First-principles data

Calculations on a neutral Sb interstitial in BaIn4Sb2 [C2/m] (28-atom cell) with DFT-PBEsol (remark: doubtful: the result may have an error that comes from the set-up or the analysis) yield a maximum host-atom displacement Δr_max of 2.796 Å.

With PBEsol+SOC, we obtain for an atomically thin sheet of FePd2O6 (remark: doubtful) a work function Φ of 7.01 eV.

Calculations on Ba2PbBr3I3 [P-62m] with AM05 yield an electron band mass of 0.67 m₀.

With MS-B86bl, we obtain for MoW6Al [C2/m] a calculated band gap of 0.00 eV.

Calculations on a neutral zirconium-site vacancy (V_Zr) in Zr2AlN [R-3m] (52-atom host supercell, chemical potentials taken from the elemental phases) with r2SCAN+SOC (remark: doubtful) yield a defect formation enthalpy ΔH_f of 2.97 eV.

With DFT-PBEsol, we obtain for Au2SnSb [R-3m] an electronic DOS in a window of about ±0.2 eV centered on the Fermi energy of 0.463 states/eV per atom and a mean magnitude of the group velocity on the Fermi surface of 10.17 10⁵ m/s.

With DFT (LDA), we obtain for the (110) surface of ZrBi [P4/nmm] (11.2 Å film) (remark: doubtful: it includes the strain energy of another functional's geometry) a surface energy per unit area of 0.90 J/m².

Calculations on a (100) film of ScCoC2 (about 12 Å thick, with Ir for the outermost Co) with rev-vdW-DF2 yield an electronic DOS in a window of about ±0.2 eV centered on the Fermi energy of 0.297 states/eV per atom.

In experiments on bulk Bi2Se2Te (alloy, R-3m), the band gap is 0.25 eV (ARPES at 10-80 K). Calculations on an atomically thin sheet of Bi2Se2Te [R3m] (2 monolayers) with HISS yield a calculated smallest valence-to-conduction band gap at the same k-point of 1.009 eV.

Calculations on a neutral palladium-site vacancy (V_Pd) in palladium(II) hexafluoropalladate(IV) (PdF3) [R-3c] (32-atom supercell) with DFT-r2SCAN yield an electronic DOS in a window of about ±0.4 eV centered on the Fermi energy of 0.743 states/eV per atom.

With DFT-PBEsol, we obtain for Ni substituting for Rh (next to 8 Rh and 4 Ru) in Ru4Rh5 [I4/mmm] (1 in 15) an electronic DOS in a window of about ±0.4 eV centered on the Fermi energy of 1.011 states/eV per atom.

With OFR2, we obtain for a zinc atom occupying an indium lattice site (Zn_In) in monoclinic indium orthotantalate (doped with 12.5% zinc) a calculated largest gap near E_F of 3.661 eV and a calculated HOMO-LUMO gap of 0.000 eV.

Calculations on the (010) face of Rb2HOBr [P21/m] (6.6 Å thick) with DFT-PBEsol yield an EA of 1.44 eV.

Calculations on the (101) face of ordered Ba2.5Ca0.5Mg2 [P4/mmm] (16.7 Å thick) with DFT-PBEsol yield a calculated band gap of 0.00 eV.

With DFT (LDA), we obtain for Fe4NiAl3 [Cmmm] an electronic DOS in a window of about ±0.4 eV centered on the Fermi energy of 1.355 states/eV per atom, a spin polarisation near the Fermi level of -7.61 % and a highest spin magnetic moment among all atomic sites of 0.186 μ_B.

Calculations on Cu substituting for Ru in Ba3CaRu2O9 [P-3m1] (16.7% Cu) with DFT-PBEsol yield a spin polarisation near the Fermi level of 23.66 %, a net spin magnetic moment per cell of 3.285 μ_B and a highest spin magnetic moment among all atomic sites of 1.099 μ_B.

With PET-OMat-S (machine-learned potential), we obtain for Sc2GaTe [Cmcm] a ΔH_f of -0.90 eV atom⁻¹.

Calculations on the (110) face of Pt5Ni4Cu [P4/mmm] (7.6 Å thick) with DFT (LDA) yield a work function Φ of 5.38 eV.

With TM, we obtain for the (110) face of Ba4PbAt4 [C2/m] (9.6 Å thick) (remark: doubtful: it includes the strain energy of another functional's geometry) a surface energy per unit area of 0.41 J/m².

Calculations on the (110) face of LiHTe [Pmc21] (3.7 Å thick) with DFT-HSE06 yield a calculated smallest valence-to-conduction band gap at the same k-point of 4.066 eV.

With DFT-r2SCAN, we obtain for TlSnGaF6 [P3] a calculated largest gap near E_F of 4.670 eV and a calculated HOMO-LUMO gap of 4.670 eV.

With DFT-HSE06, we obtain for a sodium atom occupying a gold lattice site (Na_Au) in A15 V3Au (1-in-8 replacement) an energy of substitution of 4.82 eV.

With DFT-r2SCAN, we obtain for a bismuth atom occupying a tungsten lattice site (Bi_W) (15-fold site) in pentatungsten trisilicide (W5Si3) [C2/c] (1-in-20 replacement) an energy of substitution of 4.86 eV.

With MS0, we obtain for a neutral tellurium interstitial (Te_i) in Sc3Te4 [Pbam] (28-atom supercell) an electronic DOS in a window of about ±0.4 eV centered on the Fermi energy of 0.238 states/eV per atom.